Calculated properties

A 2D sheet of In$_6$TeSe$_2$S$_3$ (Cm) (1L) was studied in r2SCAN+D3(BJ) (remark: doubtful: it includes the strain energy of another functional's geometry), where its enthalpy of formation equals -0.60 eV/atom. Within PBE, the (11$\bar{2}$0) surface plane of anti-NiAs-type NbN (6.0 Å slab) is found to have a N(E) within ~0.2 eV of E$_F$ of 0.677 states/eV per atom. The (11$\bar{2}$0) surface plane of ordered Cd$_{0.5}$Zn$_{0.5}$Se (P3m1) (8.1 Å slab) was studied in HSE06@PBE, where its calculated minimum direct band gap equals 2.759 eV. Experiment gives bulk Cd0.5Zn0.5Se (alloy, F-43m) a band gap of 2.1 eV (experimental value quoted from Adachi's 2009 compilation). Within PET-OMAD-S (machine-learned potential), the (11$\bar{2}$0) surface plane of GaAl$_2$Sb$_3$ (P3m1) (4.4 Å slab) is found to have a surface energy of 0.52 J/m².